Calculated properties

Within GGA-PBEsol, Mg2ZnO3 in P-3m1 (+2% uniaxial strain along [0001]) is found to have a hole mass (harmonic mean over directions) of 1.044 m_e.
Within GGA-PBEsol, SnSiGe2 in P2 is found to have a density of states within about 0.2 eV of the Fermi level of 0.398 states/eV per atom and a mean Fermi velocity of 10.52 10⁵ m/s.
Within PBE+D3(BJ), HfPtS4 in P2/m is found to have a hole mass (harmonic mean over directions) of 0.575 m_e.
Within r²SCAN, cobalt aluminide in Cm is found to have a calculated band gap of 0.0 eV. Experiment gives CoAl (Pm-3m) a band gap of 0 eV (metallic, no gap).
AuAsZr2O6 in P4/mmm (lattice fixed to that of AuSbZr2O6) was studied in GGA-PBEsol, where its density of states within about 0.2 eV of the Fermi level equals 0.255 states/eV per atom.
Within SevenNet-0 (machine-learned potential), a 2D sheet of titanium diselenide is found to have a mean in-plane Young's modulus of the sheet of 33.21 N/m.
HfGeO4 in P-4m2 was studied in SevenNet-0 (machine-learned potential), where its volume equals 11 Å³/atom. In the lab, HfGeO4 (I41/a) shows a volume of 10.34 Å³/atom (diffraction).
WMo2N3 in C2/m (C2/m ordered phase, 50% dissimilar pairs) was studied in GGA-PBEsol, where its density of states within about 0.4 eV of the Fermi level equals 0.466 states/eV per atom.
Within optB88-vdW, spinel cadmium indate (remark: doubtful) is found to have a hole mass (harmonic mean over directions) of 3.443 m_e.
PtNiSn2 in P-3m1 was studied in PET-OMat-S (machine-learned potential), where its shear modulus (Hill average) equals 42.30 GPa, its Young's modulus (Hill average) equals 113.1 GPa, its elastic constant C11 equals 152.5 GPa, its elastic constant C12 equals 102.8 GPa, its elastic constant C13 equals 82.19 GPa and its elastic constant C33 equals 208.2 GPa.
Within GGA-PBE, RuVO4 in P21/c (on the lattice of RuNbO4) is found to have a density of states within about 0.4 eV of the Fermi level of 0.841 states/eV per atom, a spin polarisation near the Fermi level of 9.55 % and a largest spin moment on one atom of 0.930 μB.
Within GGA-PBE, Hf2Ti2VSi3 in Pm (biaxially strained by +0.75% in the (010) plane) is found to have a lattice constant a of 5.249 Å, a lattice constant b of 3.675 Å, a lattice constant c of 6.914 Å, a density of 7.324 g/cm³, a mean distance to the nearest neighbour of 2.551 Å and a shortest distance from Hf to its first shell of neighbours of 2.683 Å.